We ran r²SCAN on SrZn2Sb2 [P-3m1, No. 164] and found that its volume is 27.2 Å³ per atom. As measured, SrZn2Sb2 (P-3m1) has a volume of 27.06 Å³/atom (diffraction).
We ran r²SCAN on TiV2C2 [Immm, No. 71] and found that its highest vibration at Γ, without the longitudinal shift is 694 cm⁻¹, its lowest optical vibration is 222 cm⁻¹ and its root-mean-square frequency of the vibrations is 465 cm⁻¹.
We ran strained cells' stresses (r2SCAN) on CuBSeS [Cc, No. 9] and found that its longitudinal modulus, as AMSET was given it is 190 GPa.
We ran r²SCAN on BiMgO3 [R3] and found that its volume is 12.6 Å³ per atom.
We ran r2SCAN+rVV10 on SrTi(BO3)2 [R-3] and found that its net moment is 0.00 μB per atom.
We ran HSE06, on the structure from r2SCAN, of the electrons alone, at long wavelengths on Ruddlesden–Popper Sr3Ti2O7 and found that its refractive index in HSE06 is 2.123 and its birefringence in HSE06 is 0.026.
When LaNiSi2 [Cmcm, No. 63] is calculated with GGA-PBEsol, the volume is 17.5 Å³ per atom.
When Bi2CdSb2O9 [P2/c] (temperature: 300) is calculated with Boltzmann equation in PET-MAD, on a structure that the potential relaxed and DFT didn't, the share of the lattice thermal conductivity that is tunnelling between modes at 300 K by the Boltzmann equation in a learned potential is 25.53 %, the share of the heat-carrying phonons' scattering that is by four-phonon collisions at 300 K by the Boltzmann equation in a learned potential is 9.2 %, the free path beyond which half of the heat is carried at 300 K by the Boltzmann equation in a learned potential is 9.7 nm, the lattice thermal conductivity along a at 300 K by the Boltzmann equation in a learned potential is 1.62 W/(m K), the lattice thermal conductivity along b at 300 K by the Boltzmann equation in a learned potential is 1.46 W/(m K) and the lattice thermal conductivity along c at 300 K by the Boltzmann equation in a learned potential is 1.64 W/(m K).
When Cu2HgSiSe3S [Cm] is calculated with r²SCAN, the lattice thermal conductivity in its best direction at 300 K by the Boltzmann equation in r2SCAN is 1.43 W/(m K).
When ZrCu5 [F-43m, No. 216] is calculated with r2SCAN, for the best-conducting or the mean polarisation (remark: above a zero of ε1 at 0.42 eV that is too damped to count), the energy of the lowest plasmon for the best-conducting or the mean polarisation is 9.95 eV.
When cubic spinel CdCr2O4 is calculated with r2SCAN+U, the energy of formation is -2.12 eV per atom.
When CuMg2GaTe4 [I-42m, No. 121] is calculated with HSE06 with spin-orbit coupling, the excess of the least direct gap over the band gap by HSE06 with spin-orbit coupling is 0.03 eV and the narrowing of HSE06's band gap by spin-orbit coupling is 0.23 eV.
We ran r²SCAN on Ti3W13 [Amm2, No. 38] and found that its net moment is 0.00 μB per atom.
We ran G₀W₀@HSE06 with spin-orbit coupling on Li3LaAs2 [P-3m1] (start: HSE06) and found that its calculated band gap is 0.96 eV.
We ran r²SCAN on the (01-12) surface of Pd2In3 [P-3m1] and found that its surface energy is 1.03 J/m².
When BiIn2Se3 [Immm, No. 71] is calculated with r2SCAN+rVV10, the shear modulus is 20 GPa and the Young's modulus is 53 GPa.
We ran GGA-PBEsol on BaHf(BO3)2 [R-3c, No. 167] and found that its volume is 12.9 Å³ per atom. When BaHf(BO3)2 (R3c) is measured, the volume is 13.00 Å³/atom (295 K, diffraction).
When Mg2CdZnSe4 [I-42m, No. 121] is calculated with perturbation theory (r2SCAN), the electronic permittivity, as AMSET was given it is 5.2.
We ran Boltzmann equation in the hybrid HSE06, with Ge's mass set to 28.1 on Ni2GeO4 [Fd-3m] (temperature: 300, mass of: Ge, mass: 28.1) and found that its mean width of the phonons, as a share of their frequency, at 300 K by the Boltzmann equation in HSE06, with one element's mass changed is 1.00 %, its share of the lattice thermal conductivity that is tunnelling between modes at 300 K by the Boltzmann equation in HSE06, with one element's mass changed is 2.00 %, its share of the heat-carrying phonons' scattering that is by four-phonon collisions at 300 K by the Boltzmann equation in HSE06, with one element's mass changed is 3.0 % and its free path beyond which half of the heat is carried at 300 K by the Boltzmann equation in HSE06, with one element's mass changed is 166.7 nm.
When La3HfO [Pm-3m, No. 221] is calculated with r2SCAN+rVV10, the energy of formation is -1.12 eV per atom.
We ran r2SCAN+rVV10 on Ag2CdSiTe3Se [P1, No. 1] and found that its energy of formation is -0.24 eV per atom.
We ran r²SCAN on K3Au7 [Cmmm, No. 65] and found that its density is 9.32 g/cm³, its energy above competing phases is 6 meV/atom, its cohesive energy is 2.96 eV/atom and its states at Fermi level is 0.21 per eV per atom.
We ran r²SCAN on Ir3Zn5 [Cmmm, No. 65] and found that its shear modulus is 65 GPa and its Young's modulus is 177 GPa.
When Na2Au2Sn [C2/c, No. 15] is calculated with r²SCAN, the calculated band gap is 0.00 eV.
When Ti2Ge [P-62m, No. 189] is calculated with r²SCAN, the ratio of the second-greatest to the greatest of the three principal plasma energies is 0.41, the share of sunlight that a flat surface absorbs is 45 %, the plasmonic quality −ε1/ε2 at 1550 nm is 0.00, the reflectance at 1550 nm is 56 % and the contrast of the reflectance between polarisations at 1550 nm is 0 points.
We ran HSEsol on antifluorite Rb2Te [Fm-3m] and found that its calculated least direct gap is 2.90 eV, its calculated band gap with spin-orbit coupling is 2.45 eV, its density is 3.31 g/cm³ and its energy above competing phases is -162 meV/atom. When Rb2Te (phase not stated) is measured, the band gap is 3.3 eV and the density is 3.62 g/cm³ (pycnometric).
When Co2Al [P4/mmm] is calculated with r²SCAN, the volume is 11.4 Å³ per atom.
We ran HSE06 on chalcopyrite AgAlS2 [I-42d] and found that its calculated least direct gap is 3.16 eV and its calculated band gap with spin-orbit coupling is 3.15 eV. In experiments on it, the band gap is 3.13 eV (chalcopyrite).
We ran r2SCAN with the gap of G₀W₀@r2SCAN, with independent particles on AgInTeS [I212121] (gap: G0W0, wavelength: 1310, height: 262) and found that its highest principal refractive index at 1310 nm is 2.83.
When Na4Mn3Sb2O10 [P-1, No. 2] is calculated with r2SCAN+U (remark: the magnetic order is undecided), the net moment is 0.26 μB per atom.
When Ta5Se2 [I4/mmm, No. 139] is calculated with Eliashberg theory (on r2SCAN's linear response, with PBEsol's spin-orbit correction), the Sommerfeld coefficient γ in r2SCAN, with any correction for spin-orbit coupling is 20.83 mJ/(mol K²), the superconducting temperature by anisotropic Eliashberg theory in r2SCAN, with any correction for spin-orbit coupling is 5.8 K, the electron-phonon coupling λ is 0.77, the superconducting temperature by isotropic Eliashberg theory is 4.4 K, the spread of the superconducting gap over the Fermi surface in r2SCAN, with any correction for spin-orbit coupling is 74 % and the London penetration depth without defects in r2SCAN, with any correction for spin-orbit coupling is 80 nm.
When SrFe2As2 [I4/mmm, No. 139] is calculated with r²SCAN, the net moment is 0.00 μB per atom.